Computed values

Tl2ICl [Amm2], -0.5% biaxial strain in the (001) plane by DFT-HSE06 => calculated band gap 2.26 eV
RuSi2Al6 [P-62m, #189], cell parameters taken from RuGa2Al6 by r²SCAN+SOC => calculated band gap 0.00 eV
M'-YTaO4 [P2/c], -1.5% biaxial strain in the (010) plane by DD-PBE0 => calculated band gap 6.26 eV; vs experimental value: YTaO4 (P2/c): optical gap = 5.1 eV (at an unstated temperature, from absorption and luminescence, on a powder)
Mg2CdZn3S6 [P3m1] by DFT-HSE06 => calculated band gap 1.71 eV